DFT results

WHfO4 in Cmmm (under an applied pressure of 8 GPa) was studied in SCAN, where its electronic DOS in a window of about ±0.2 eV centered on the Fermi energy equals 0.662 states/eV per atom.

Within r2SCAN, rock-salt ScS in Fm-3m (+2% biaxial strain in the (001) plane, other dimensions held) is found to have an electronic DOS in a window of about ±0.2 eV centered on the Fermi energy of 0.550 states/eV per atom, a ⟨vF⟩ of 7.045 10⁵ m/s, a strain energy of 11.17 meV per atom and a direction-averaged in-plane stress σip (positive for tension) of 4.972 GPa.

Li2ScTaIr4 in R-3m was studied in rSCAN, where its electronic DOS in a window of about ±0.2 eV centered on the Fermi energy equals 0.418 states/eV per atom.

eta-AuSn4 in Ccce was studied in revTPSS, where its electronic DOS in a window of about ±0.2 eV centered on the Fermi energy equals 0.446 states/eV per atom.

Within r2SCAN, ordered Hf0.8Zr0.2N in R-3m is found to have an electronic DOS in a window of about ±0.2 eV centered on the Fermi energy of 0.295 states/eV per atom.

Within PBEsol, HfVRe in Imma (+1.5% shear, axes [001] and [100]) is found to have an electronic DOS in a window of about ±0.2 eV centered on the Fermi energy of 0.510 states/eV per atom, a strain energy of 1.203 meV per atom and a shear stress of 1.587 GPa.

Within PBEsol, La2Au2MgSn in P3m1 (same cell size and shape as Y2Au2MgSn) is found to have an electronic DOS in a window of about ±0.2 eV centered on the Fermi energy of 0.939 states/eV per atom.

Within PBEsol, Ni2GeSi in Pmn21 (+2% biaxial strain in the (001) plane) is found to have an electronic DOS in a window of about ±0.2 eV centered on the Fermi energy of 0.266 states/eV per atom and a direction-averaged in-plane stress σip (positive for tension) of 4.636 GPa.

In2GaTe4 in P3m1 was studied in vdW-DF-C09, where its electronic DOS in a window of about ±0.2 eV centered on the Fermi energy equals 0.469 states/eV per atom.

Within LAK, Hf3V2N5 in Immm is found to have an electronic DOS in a window of about ±0.2 eV centered on the Fermi energy of 0.328 states/eV per atom, a DOS spin polarization near EF of 45.04 % and a largest atomic spin magnetic moment of 2.136 μB.

RuBr3 in P63/mcm (biaxial ε∥ = +1.2%, (0001) plane) was studied in PBE+D3(BJ), where its electronic DOS in a window of about ±0.2 eV centered on the Fermi energy equals 0.746 states/eV per atom, its strain energy equals 0.394 meV per atom and its direction-averaged in-plane stress σip (positive for tension) equals 0.361 GPa.

Within PBEsol, alpha-Zr is found to have an electronic DOS in a window of about ±0.2 eV centered on the Fermi energy of 1.008 states/eV per atom and a ⟨vF⟩ of 3.409 10⁵ m/s.

PtReTe4 in P2/m was studied in optB88-vdW, where its electronic DOS in a window of about ±0.2 eV centered on the Fermi energy equals 0.681 states/eV per atom, its DOS spin polarization near EF equals 11.51 % and its largest atomic spin magnetic moment equals 0.646 μB.

Within PBE, AuAg2In3 in Amm2 (uniaxial [100] strain of -2%) is found to have an electronic DOS in a window of about ±0.2 eV centered on the Fermi energy of 0.288 states/eV per atom.

L12 CuPt3 was studied in PBE, where its electronic DOS in a window of about ±0.2 eV centered on the Fermi energy equals 0.857 states/eV per atom, its Voigt–Reuss–Hill shear modulus equals 75.85 GPa, its isotropic Young's modulus in the Voigt–Reuss–Hill (VRH) scheme equals 204.4 GPa, its elastic constant C11 equals 294.2 GPa, its elastic constant C12 equals 188.6 GPa and its elastic constant C44 equals 96.68 GPa.

Within PBE, Ag5CuGe2 in Pmm2 (on the lattice of Ag5CuSn2) is found to have an electronic DOS in a window of about ±0.2 eV centered on the Fermi energy of 0.281 states/eV per atom.

TaRu3 in Pm-3m (+1.5% strain along [110], no Poisson relaxation) was studied in LAK, where its electronic DOS in a window of about ±0.2 eV centered on the Fermi energy equals 1.129 states/eV per atom, its ⟨vF⟩ equals 4.723 10⁵ m/s, its strain energy equals 4.259 meV per atom and its stress along the uniaxial loading direction (positive for tension) equals 6.239 GPa.

CdCO in I212121 (biaxial ε∥ = +1%, (001) plane) was studied in PBEsol (remark: doubtful), where its electronic DOS in a window of about ±0.2 eV centered on the Fermi energy equals 0.069 states/eV per atom.

Ge3SiC2 in P3m1 (at 0.5 GPa) was studied in TPSS, where its electronic DOS in a window of about ±0.2 eV centered on the Fermi energy equals 0.277 states/eV per atom.

HfWN2 in P-6m2 (under an applied pressure of 4 GPa) was studied in LDA+SOC, where its electronic DOS in a window of about ±0.2 eV centered on the Fermi energy equals 0.257 states/eV per atom and its ⟨vF⟩ equals 2.796 10⁵ m/s.

Within PBEsol, a sheet of Ti2SSe3 (-0.75% uniaxial strain in its plane, at right angles to a shortest lattice vector) (remark: doubtful) is found to have an electronic DOS in a window of about ±0.2 eV centered on the Fermi energy of 0.255 states/eV per atom.

Within PBE, NaBe2Ge2 in P4/nmm (remark: doubtful) is found to have an electronic DOS in a window of about ±0.2 eV centered on the Fermi energy of 0.263 states/eV per atom.

When BiFeO3 (R3c) is measured, the ordered moment is 3.9 μB (for Fe, give or take 0.2, including the spin that spreads onto neighbouring oxygen, at 5 K, by inelastic neutron scattering, on a single crystal). Within rev-vdW-DF2, BiFeO3 in P4mm (remark: not the ground state) is found to have an electronic DOS in a window of about ±0.2 eV centered on the Fermi energy of 0.317 states/eV per atom, a DOS spin polarization near EF of -30.69 % and a largest atomic spin magnetic moment of 3.747 μB.

orthorhombic PtSi (biaxial ε∥ = -2.4%, (001) plane) was studied in TPSS, where its electronic DOS in a window of about ±0.2 eV centered on the Fermi energy equals 0.259 states/eV per atom.